Formula; Space group; System; Functional; Cell volume per atom [Å³ per atom]; observed
WMoNi6; P-6m2; -; PBE; 12.0; -
Cd2MnNiS4; P3m1; superlattice, 2/2 stacking; LDA; 20.4; -
FePtNi2; Pmm2; -; EAM (force field); 11.7; -
SnSi; R-3m; -; r2SCAN; 27.1; -
AlGaPAs; R3m; -; SevenNet-l3i5 (machine-learned potential); 22.1; -
PtPdSe4; P2/m; -; PBEsol; 19.5; -
CuAgAl2Se4; Pc; 2 + 2 superlattice; PET-MAD-S 1.6 (machine-learned potential); 23.1; -
TaNbPb2S4; P-3m1; 2 + 2 superlattice; PET-OMAD-S (machine-learned potential); 21.3; -
Ti2TaNbSi2Ge2; Pmm2; superlattice, 1/1 stacking; AM05; 15.6; -
Pt2Pd3; Immm; -; MACE-MPA-0 (machine-learned potential); 15.4; -
Ta2SnSiC4; P3m1; superlattice, 3/3 stacking; PET-MAD-S 1.6 (machine-learned potential); 13.7; -
Ag2In5Sn; P4mm; -; PBEsol; 22.7; -
RuOs; P-3m1; superlattice, 2/2 stacking; PW91; 14.1; -
Ta3Ti3BSi2; P-62m; superlattice, 1/1 stacking; PBE; 15.2; -
Li2TaNbO6; R3; 1 + 1 superlattice; PBE; 10.8; -
NbWS2Te2; R3m; 2 + 2 superlattice; PBE+D3(BJ); 20.9; -
MgPtHgSi; P63mc; -; PBE; 18.3; -
PdPtGe2; P21/c; superlattice, 2/2 stacking; optB88-vdW; 17.2; -
Fe2Sb2PS; Pm; -; LDA; 15.9; -
TiSiGe2; P-4m2; superlattice, 1/1 stacking; PBE; 23.7; -
In3GaTeSeS2; P3m1; superlattice, 1/1 stacking; PET-OMat-S+D3(BJ) (machine-learned potential); 28.0; -
TaNbC2; P321; -; PET-MAD-S 1.6 (machine-learned potential); 12.2; -
La2PbSn5; Pmmm; -; PBEsol; 26.9; -
Cd2SSe; P63mc; -; PET-OMat-S (machine-learned potential); 28.0; -
Sc2AlGaN4; P3m1; superlattice, 1/1 stacking; PBEsol; 12.5; -
Ta2WCo; Fm-3m; -; EAM (force field); 16.0; -
In3GaP4; R3m; -; PBE+D3(BJ); 24.7; -
TiTa2VC2; Pm; -; PBE; 12.9; -
CsCl-type CsBr; -; -; PET-OMat-S (machine-learned potential); 42.4; -
Ta2MoWN4; P-6m2; superlattice, 1/1 stacking; r2SCAN; 10.5; -
CsCuS2; Cmcm; -; PBEsol; 34.1; -
chalcopyrite ZnGeAs2; -; -; PBEsol; 22.4; volume = 22.40 Å³/atom (diffraction)